compound; space group; experiment; functional; bulk modulus B_0 [GPa]
wolframite-type scandium tantalate; -; -; DFT (r2SCAN); 190
Nd2Cu2O5; Pbam; -; DFT (r2SCAN); 145
Rh2SbO6; P42/mnm; -; DFT (r2SCAN); 243
YNi2Al5; Immm, orthorhombic; -; DFT (r2SCAN); 110
VWO4; P-1, triclinic; -; r²SCAN+U; 220
Mg3Rh2ZnIn3; P-62m, hexagonal; -; DFT (r2SCAN); 84
C5H8N2O3; P2_1, monoclinic; -; r²SCAN+rVV10; 20
PrCd2; P6/mmm, hexagonal; -; DFT (r2SCAN); 50
Mg4MnTe5; I-4, tetragonal; -; r²SCAN+rVV10; 40
Ga(SO4)F; C2/c; -; DFT (r2SCAN); 80
MgAgAl; Imma, orthorhombic; -; DFT (r2SCAN); 82
Sc4TiAu5; P4/mmm, tetragonal; -; DFT (r2SCAN); 120
B2 lead sulfide; -; PbS (Fm-3m): bulk modulus 52.9 GPa; DFT (r2SCAN); 62
Ti5Ru4Zn; P4/mmm, tetragonal; -; DFT (r2SCAN); 201
Sr2SnSi2; Cmmm, orthorhombic; -; DFT (r2SCAN); 47
AsPO5; C2/c, monoclinic; -; DFT (r2SCAN); 135